In5Ga2Sb7 (I-4m2), Bi_Sb defect (site 3 of 4), 1 out of 14 by SevenNet-l3i5 (machine-learned potential) → substitution energy 0.33 eV
Sc6Si2C(111) (Fm-3m), film thickness 5.0 Å by HSE12s → density of states within about 0.2 eV of the Fermi level 1.030 states/eV per atom
V4Mo3 (R-3m), neutral V vacancy (site 2 of 2), 28-atom cell, V-rich by DFT-r2SCAN → formation energy 3.63 eV
Sn3ZnO4 (Amm2), Ga_Zn defect (site 1 of 2), 1 out of 4 by TM (remark: doubtful: it includes the strain energy of another functional's geometry) → substitution energy -0.05 eV
CoNi4 (I4/m), (110) surface, 11.6 Å film by TM → magnetic moment 0.91 μB per atom
MgInBi (F-43m), neutral Mg interstitial, 24-atom cell by DFT-r2SCAN (remark: doubtful: the moment doesn't fit the electron count, so bands are partly filled on this k-mesh) → net spin moment of the cell 0.590 μB, largest spin moment on one atom 0.023 μB
cubic strontium titanate (Pm-3m) by DFT-PBEsol → volume 11.8 Å³ per atom; vs lab value: volume 11.91 Å³/atom (diffraction)
LaRuGe3 (I4mm) by DFT-r2SCAN → lattice constant a 4.435 Å, lattice constant c 10.14 Å
Zr3Ir2PdAl3, (10-10) surface slab, ~12 Å thick, indexed on the ordered crystal's axes, outermost Zr replaced by Hf by DFT-HSE06 → density of states within about 0.2 eV of the Fermi level 0.478 states/eV per atom
HfRu2FeC (P4/mmm) by r²SCAN-L → density of states within about 0.4 eV of the Fermi level 0.482 states/eV per atom
Nb6Mo5Ge (C2/m), Ta_Mo defect (site 3 of 3), 1 out of 10 by DFT-r2SCAN → substitution energy 0.26 eV
Zr2NbPd (P4/mmm), neutral Zr_Pd defect, 32-atom supercell, elemental reference states by DFT-PBEsol → formation energy 1.91 eV